Calculated properties

PBE gives tetragonal RuCoSi$_4$ in P4/mmm, No. 123 (pressure: 4 GPa) a D(E) averaged from about 0.2 eV below to about 0.2 eV above E$_F$ of 0.413 states/eV per atom. LDA predicts that tetragonal Ba$_2$BiTaO$_6$ in I4/m, No. 87 (under uniaxial strain of -1.2% in the [001] direction) has a lowest q = 0 optical phonon frequency ν$_{opt}$ (minus sign if imaginary) of -63.52 cm⁻¹. PBE predicts that monoclinic PtPd$_2$NiGe$_4$ in Pm, No. 6 ((001)-plane biaxial strain: -2.25%) has a longest center-to-vertex distance in the Ni coordination polyhedron of 2.565 Å and a perpendicular strain ε$_⊥$ along the (001) normal of 2.834 %. LDA predicts that AgBr in F-43m (+1% biaxial strain in the (001) plane) has a reciprocal of the direction-averaged inverse hole effective mass of 0.498 m_0. When unstrained AgBr (Fm-3m) is measured, the hole mass is 1.71 m_e (single crystal, polaron mass; one of two values from band anisotropy, cyclotron resonance). r2SCAN gives rhombohedral Si$_5$Ge$_4$Sn in R3m, No. 160 (pressure: 2 GPa) an average volume per atom of 21.9 Å^3/atom. PBE predicts that CsCl-type LaHg has a D(E) averaged from about 0.2 eV below to about 0.2 eV above E$_F$ of 1.431 states/eV per atom and an average Fermi velocity of 3.275 10⁵ m/s. LDA gives orthorhombic Al$_3$As$_2$Sb in C222, No. 21 (remark: doubtful: it includes the strain energy of another functional's geometry) a configurational energy (I-4m2 ordering taken as zero) of -0.648 meV atom⁻¹. PBEsol gives CdCoTe2 in Cm a D(E) averaged from about 0.4 eV below to about 0.4 eV above E$_F$ of 0.860 states/eV per atom and a highest spin moment of any atom of 1.526 Bohr magnetons. PBE gives tetragonal calcium ruthenium trioxide in I4/mcm, No. 140 an average volume per atom of 11.7 Å^3/atom. In experiments on CaRuO3 (Pnma), the volume is 11.29 Å³/atom (diffraction). PBE predicts that an isolated sheet of TiVO$_4$ (remark: doubtful) has a highest spin moment of any atom of 0.947 Bohr magnetons. PET-OMat-S (machine-learned potential) gives rhombohedral InNi$_2$BiSb$_2$ in R3m, No. 160 a C44 of 23.83 GPa. r2SCAN predicts that orthorhombic Ag$_6$ZnSn in Pmm2, No. 25 (pressure: 10 GPa) has an average volume per atom of 16.3 Å^3/atom.